(100) GaPd2BaSb surface (No. 129), 6.9 Å thick film
functional: DFT-HSE06
calculated E_gap: 0.00 eV

NiCu4Al2 (Cm), (010) surface, 8.9 Å film
functional: DFT-HSE06
calculated E_gap: 0.00 eV

(11-20) LaCsTe2 surface (No. 160), 9.3 Å thick film
functional: DFT-HSE06
calculated E_gap: 2.47 eV

Ni2Co2W3NbGe4 (No. 6)
functional: DFT-HSE06
calculated E_gap: 0.00 eV

TaV5W4 (P4/mmm)
functional: DFT-PBEsol
calculated E_gap: 0.00 eV

SnGa2NiAg2La3 (No. 38)
functional: DFT-HSE06
calculated E_gap: 0.00 eV

Pb3MgS3Se (No. 8)
functional: DFT-HSE06
calculated E_gap: 1.31 eV

ordered ZrS1.5Se0.5 (No. 12)
functional: r²SCAN+rVV10
calculated E_gap: 0.92 eV

(110) GaZnPdRh surface (No. 99), 10.7 Å thick film
functional: HSE12
calculated E_gap: 0.00 eV

(001) Ga4Rh surface (No. 114), 13.0 Å thick film
functional: DFT-r2SCAN
calculated E_gap: 0.00 eV

Ag4Al (I4/m), (110) surface, 13.5 Å film
functional: DFT-HSE06
calculated E_gap: 0.00 eV

(010) AlGa5Co6 surface (No. 65), 6.0 Å thick film
functional: DFT-PBEsol
calculated E_gap: 0.00 eV

Al2O3 (No. 36)
functional: HSEsol
calculated E_gap: 5.96 eV
experimental value: Al2O3 (phase not stated): band gap 8.8 eV (approximate)

(100) Rb2N3I surface (No. 127), 15.5 Å thick film
functional: MS1
calculated E_gap: 4.38 eV

In5Ga3Te2Se6 (Cm)
functional: HSE06+D3
calculated E_gap: 1.31 eV

(11-20) InBiF6 surface (No. 148), 11.7 Å thick film
functional: DFT-HSE06
calculated E_gap: 5.69 eV

MgHfNi (P-62m)
functional: DFT-r2SCAN
calculated E_gap: 0.00 eV

InVSe2 (P-6m2), (11-20) surface, 9.8 Å film
functional: HISS
calculated E_gap: 0.00 eV

ScZrPSe (R3m)
functional: r²SCAN+rVV10
calculated E_gap: 0.00 eV

MgRhCoSi (F-43m)
functional: DFT-r2SCAN
calculated E_gap: 0.00 eV

AlInSc, thin film exposing the (11-20) face, approx. thickness 14 Å, Mg instead of the outermost Al
functional: HISS
calculated E_gap: 0.00 eV

Ni4Pd2Co (No. 160)
functional: DFT-r2SCAN
calculated E_gap: 0.00 eV

Ni2RhBa2 (No. 166)
functional: DFT-HSE06
calculated E_gap: 0.00 eV

(001) scheelite VScO4 surface, 5.3 Å thick film
functional: DFT-HSE06
calculated E_gap: 4.71 eV
experimental value: bulk VScO4 (I41/amd): optical gap 3.49 eV (77 K, lowest band of the luminescence excitation spectrum)

Ga2In2CdZnSe4Te4 (No. 5)
functional: B3LYP
calculated E_gap: 1.98 eV

In2S2Se (C2/c), (001) surface, 8.9 Å film
functional: DFT (LDA)
calculated E_gap: 1.44 eV

(10-10) Pt3Ba surface (No. 166), 6.6 Å thick film
functional: DFT-HSE06
calculated E_gap: 0.00 eV

(010) NiIrCr surface (No. 11), 10.4 Å thick film
functional: DFT-HSE06
calculated E_gap: 0.00 eV

Sc4CSe2S (No. 65)
functional: SG4
calculated E_gap: 0.00 eV

Ge2SbSe3 (No. 11)
functional: DFT-HSE06
calculated E_gap: 0.00 eV

(001) Zn5Rh6B surface (No. 71), 6.1 Å thick film
functional: DFT-PBEsol
calculated E_gap: 0.00 eV

(110) ordered Mg0.2Zn0.8Pt surface (No. 123), 8.1 Å thick film
functional: DFT-PBEsol
calculated E_gap: 0.00 eV